Computed values

AlSiCN [P3m1], -2.4% uniaxial strain along [11-20]
functional: r²SCAN
cell volume per atom: 10 Å³ per atom

W3NbCN3 [Amm2]
functional: optPBE-vdW
cell volume per atom: 11 Å³ per atom

BaRh2Sb [R-3m]
functional: optB88-vdW
cell volume per atom: 25 Å³ per atom

PdWTi2 [P4/mmm]
functional: r²SCAN
cell volume per atom: 16 Å³ per atom

cinnabar CdTe [P3121]
functional: SevenNet-l3i5 (machine-learned potential)
cell volume per atom: 32 Å³ per atom
expt.: CdTe (F-43m): volume 34.01 Å³/atom (diffraction)

InNb5 [P4/mmm]
functional: PET-MAD-S 1.6 (machine-learned potential)
cell volume per atom: 19 Å³ per atom

Ga3NP2 [Imm2]
functional: PET-OMAD-S (machine-learned potential)
cell volume per atom: 17 Å³ per atom

PtAl7 [C2/m]
functional: AM05
cell volume per atom: 15 Å³ per atom

La2SbO2 [I4/mmm]
functional: r²SCAN
cell volume per atom: 23 Å³ per atom

GaFe7 [I4/mmm]
functional: r2SCAN+rVV10
cell volume per atom: 12 Å³ per atom

Pt2Sn2S7Te [Cm]
functional: r2SCAN+D3(BJ)
cell volume per atom: 23 Å³ per atom

NbFe2In [Fm-3m], -1% biaxial strain in the (110) plane
functional: OFR2
cell volume per atom: 14 Å³ per atom